First-principles data

Q: What does PBE+D3(BJ) give for trigonal InGaAl4Sb6 (space group P3m1, No. 156)?
A: The computed bandgap is 0.33 eV.

Q: What does GGA-PBEsol give for NiAs-type CrSb (space group P63/mmc) (+3.6% biaxial strain in the (10-10) plane, other dimensions held)?
A: The computed bandgap is 0.00 eV.
In the lab, unstrained CrSb (P63/mmc) shows a band gap of 0 eV (metallic, no gap).

Q: What does PW91 give for TiO2-II (space group Pbcn)?
A: The computed bandgap is 2.59 eV.
In the lab, TiO2 (Pbcn) shows a band gap of 3.18 eV (powder, nanostructure, valence-loss EELS and UV-VIS diffuse reflectance).

Task: estimate the LAK result for Ti3NbIrCu5 (space group Amm2) (at 8 GPa).
Answer: computed bandgap 0.00 eV

Task: estimate the WC result for rhombohedral Pb7S6Se (space group R3m, No. 160).
Answer: computed bandgap 0.90 eV

Q: What does WC give for monoclinic ordered Sn0.5Ge0.5Te (space group C2/m, No. 12) (R-3m order) (remark: doubtful: the gap is so narrow that the bands may be crossed or inverted)?
A: The computed bandgap is 0.10 eV.

Q: What does GGA-PBEsol give for SnSiO4 (space group I-4)?
A: The computed bandgap is 3.28 eV.

Q: What does rev-vdW-DF2 give for WMoS2Se2 (space group P-6m2) (+0.5% biaxial strain in the (0001) plane)?
A: The computed bandgap is 0.46 eV.
In experiments on WMoS2Se2 (alloy, P63/mmc), the optical gap is 1.74 eV (nanostructure, UV-Vis absorbance).

Task: estimate the PBE+D3(BJ) result for tetragonal CuIn (space group P4/mmm, No. 123) (started as P4/mmm).
Answer: computed bandgap 0.00 eV

Task: estimate the HSE result for rhombohedral HgZn4S3Se2 (space group R3m, No. 160).
Answer: computed bandgap 1.23 eV

Q: What does PBEsol+D3(BJ) give for ilmenite-type lithium metaarsenate (+1.6% biaxial strain in the (0001) plane, other dimensions held)?
A: The computed bandgap is 3.25 eV.

Q: What does HSE06@PBE give for monoclinic Sr2PbSnO6 (space group C2/m, No. 12) (+1.5% biaxial strain in the (001) plane)?
A: The computed bandgap is 1.69 eV.